Calculated properties

Crystal  Symmetry  System  Method  Remark  Result  observed
ordered MoSe0.5S1.5  -  2D sheet, +1.6% uniaxial strain along the shortest lattice vector  HSE06@PBE  -  theoretical min. direct gap 2.168 eV  -
HfNbV2O8  P2, No. 3  FM state  GGA-PBE  -  lattice constant a 5.510 Å; cell parameter along the b axis 5.503 Å; length of lattice vector c 5.652 Å; mass per unit volume 5.548 g cm⁻³; mean nearest-neighbor separation 1.968 Å; lattice angle β of the conventional cell 118.9 deg  -
MoReSe4  -  2D sheet, constrained to the MoReS4 lattice  GGA-PBE  -  electron work function 4.21 eV  -
NbRu2  Fd-3m, No. 227  -  GGA-PBE  -  atomic volume 15.6 Å³ per atom  -
ZrAgZnC2  I-4m2, No. 119  -1.6% (001) biaxial strain  r²SCAN  -  atomic volume 18.5 Å³ per atom  -
Ba2BiSbO6  R-3  -  GGA-PBE  -  enthalpy of formation -2.01 eV atom⁻¹  -
tantalum pentoxide  Cmmm, No. 65  -  PBE0@PBE  -  theoretical min. direct gap 5.206 eV  Ta2O5 (Amm2): band gap 4.0 eV (powder, diffuse reflectance)
YGa2InN4  I-4m2, No. 119  constrained to the YSc2InN4 lattice  GGA-PBEsol  -  theoretical band gap 0.00 eV  -
Mn2Fe2CoNi3  P4mm, No. 99  +1.5% (001) biaxial strain  PET-OMat-S (machine-learned potential)  -  atomic volume 11.3 Å³ per atom  -
Fe3Co3Mg2C2  P4mm, No. 99  -  PET-OMat-S (machine-learned potential)  -  K_0 154 GPa  -
indium antimonide  -  +2% (001) biaxial strain  GGA-PBE  without LO-TO splitting  top zone-centre optical mode 163 1/cm  unstrained InSb (zinc blende, F-43m): highest zone-centre phonon 180 cm⁻¹ (Raman spectroscopy)
KCaCO3F  P-6m2, No. 187  +2% biaxial strain parallel to (0001), zero out-of-plane strain  revTPSS  doubtful  m_h* (harmonic average over directions) 1.614 mₑ  -
ScBSb2  Cm, No. 8  -  DFT-LDA  -  theoretical band gap 0.00 eV  -
BaMn2As2  I4/mmm  at 20 GPa  optB88-vdW  -  magnetization M 0.59 Bohr magnetons per atom  -
MoCrO6  Amm2, No. 38  +1.5% (001) biaxial strain  MACE-MPA-0 (machine-learned potential)  -  atomic volume 15.9 Å³ per atom  -
Ag2HgSiO4  Pc, No. 7  uniaxially strained by +0.8% along [010]  GGA-PBEsol  -  lattice constant a 5.374 Å; cell parameter along the b axis 6.230 Å; length of lattice vector c 8.508 Å; mass per unit volume 7.528 g cm⁻³; mean nearest-neighbor separation 1.880 Å; min. Hg–1NN distance 2.242 Å  -
L10 PdFe  -  (100)-layered antiferromagnetic order  GGA-PBEsol  -  mass per unit volume 10.25 g cm⁻³; mean nearest-neighbor separation 2.631 Å  -
HfSiO4  P-421m  -  GGA-PBE  -  lowest zone-center optical phonon frequency (negative if imaginary) 92.54 1/cm; ε_∞ (isotropic average) 4.313; directionally averaged long-wavelength refractive index 2.077; n_e − n_o 0.103  HfSiO4 (phase not stated): electronic permittivity 3.8
Fe4Zr2Ti2Ge7  Fmm2, No. 42  -  GGA-PBE  -  lattice constant a 5.101 Å; cell parameter along the b axis 18.77 Å; length of lattice vector c 18.76 Å  -
TaW4  C2/m  -2.4% biaxial strain in the (001) plane  EAM (force field)  -  elastic strain energy 30.66 meV/atom; average of the two in-plane principal stresses (tension taken as positive) -12.85 GPa  -
AuTlSeTe  P3m1, No. 156  at a pressure of 2 GPa  r²SCAN  doubtful  density of states within about 0.2 eV of the Fermi energy 0.295 states/eV per atom  -
CuAlTe2  Amm2  -  r2SCAN+D3(BJ)-ATM  -  enthalpy of formation -0.12 eV atom⁻¹  -
ordered CoGe0.25Si0.75  R3, No. 146  +0.75% (0001) biaxial strain  GGA-PBEsol  -  atomic volume 11.0 Å³ per atom  -
ordered Sn0.5Ge0.25Si0.25O2  Cmm2, No. 35  +3% (010) biaxial strain  GGA-PBEsol  -  elastic strain energy 30.87 meV/atom; average of the two in-plane principal stresses (tension taken as positive) 15.27 GPa  -
InScO3  C2/m  -  SevenNet-l3i5 (machine-learned potential)  -  K_0 135 GPa  -
ordered Mg0.125Zn0.875O  R3m, No. 160  -1.5% biaxial strain parallel to (10-10), zero out-of-plane strain  DFT-LDA  -  electron effective mass m* 0.15 mₑ  -
Fe2PtPd  Cmmm, No. 65  at a pressure of 6 GPa  GGA-PBEsol  -  largest Fe–ligand distance in the first coordination shell 2.657 Å; dilatation ΔV/V -2.626 %  -
zinc indate  Pnma, No. 62  at a pressure of 6 GPa  HSE06@PBE  -  theoretical band gap 2.25 eV  -
W2CuAl5  P4/mmm, No. 123  uniaxially strained by +1.6% along [100]  EAM (force field)  -  atomic volume 16.2 Å³ per atom  -
ZrTa2Ge3  P-3m1, No. 164  -  MACE-MPA-0 (machine-learned potential)  -  enthalpy of formation -0.23 eV atom⁻¹  -
CsCl-type RuTa  -  -  LAK  -  atomic volume 16.3 Å³ per atom  volume 16.19 Å³/atom (diffraction)
Mg10ZnAs  Amm2, No. 38  -  SevenNet-l3i5 (machine-learned potential)  doubtful: it relaxed to a cell whose proportions differ from the given one's by over 8%  enthalpy of formation -0.03 eV atom⁻¹  -